Simulation summary

CSi3 in P-4m2 by PET-MAD-S 1.6 (machine-learned potential) -> volume 14.5 Å³/atom
indium gallium magnesium oxide (InGaMgO4) in R3m by PET-OMat-S (machine-learned potential) -> volume 12.1 Å³/atom
gallium aluminum selenide (GaAlSe3) in Cm by DFT-PBEsol -> volume 22.1 Å³/atom
ordered Ga0.5Al0.5N in R3m by DFT-PBEsol -> volume 10.9 Å³/atom
Ta-Mo compound Ta6Mo in C2/m by EAM (force field) -> volume 17.6 Å³/atom
Hf3ZrTi2N6 in C2/m by DFT-r2SCAN -> volume 11.0 Å³/atom
Y-Sc-Cu compound YScCu2 in P4/mmm by DFT-r2SCAN -> volume 18.9 Å³/atom
Ti-Nb-Ru compound TiNbRu2 in Fm-3m by PET-MAD-S 1.6 (machine-learned potential) -> volume 15.4 Å³/atom
lanthanum yttrium nitride (LaYN2) in P4/mmm by PET-OMat-S (machine-learned potential) -> volume 16.8 Å³/atom
Bi4AsTe4Cl in C2/m by PBE+D3(BJ) -> volume 31.5 Å³/atom
D019 Mg0.75Cd0.25 by PET-OMat-S (machine-learned potential) -> volume 21.9 Å³/atom
Mn-Co compound MnCo2 in P-3m1 by DFT-PBEsol -> volume 10.0 Å³/atom
clausthalite (PbSe) by PET-OMAD-S (machine-learned potential) -> volume 28.4 Å³/atom; vs measured: volume = 28.45 Å³/atom (120 K, diffraction)
hafnium selenide (HfSe2) in P21/c by DFT-PBE -> volume 23.7 Å³/atom
3R-MoSe2 by DFT (LDA) -> volume 19.6 Å³/atom
tantalum niobium carbide (Ta2NbC3) in P-3m1 by DFT-PBE -> volume 11.2 Å³/atom
SnGeSi2O8 in P1 by PBE+D3(BJ) -> volume 16.4 Å³/atom
TaNbMo2As8 in P1 by DFT (LDA) -> volume 17.1 Å³/atom
Ti-W compound TiW2 in C2/m by EAM (force field) -> volume 16.5 Å³/atom
fluorite-type Sn2Pt in Fm-3m by WC -> volume 22.9 Å³/atom; vs measured: volume = 22.25 Å³/atom (diffraction)
VW2Si4Ge2 in Cm by DFT-r2SCAN -> volume 13.7 Å³/atom
Pb3GeSSeTe2 in Pmm2 by DFT-PBE -> volume 30.2 Å³/atom
ordered Hf0.5Ti0.5O2 in C2/m by MACE-MPA-0 (machine-learned potential) -> volume 13.1 Å³/atom
hafnium zirconium titanium nitride (HfZrTi3N5) in Imm2 by RPBE -> volume 10.9 Å³/atom